When Hf2In2C (space group R-3m) is calculated with HSE12s, the calculated band gap is 0.00 eV. When Cu2HgSnS4 (space group I-42m) (-1% biaxial strain in the (001) plane) is calculated with N12-SX, the calculated band gap is 0.80 eV. Measurements on unstrained Cu2HgSnS4 (I-42m) find a band gap of 0.9 eV (powder, diffuse reflectance). We ran HSEsol+SOC on Ta2W3Al2 (space group R-3m) and found that its calculated band gap is 0.00 eV. When Pd2BaAs2 (space group C2/m) (under 3 GPa pressure) is calculated with LAK, the calculated band gap is 0.00 eV. In the lab, Pd2BaAs2 (P4/mmm) at ambient pressure shows a band gap of 0 eV (a metal, no gap).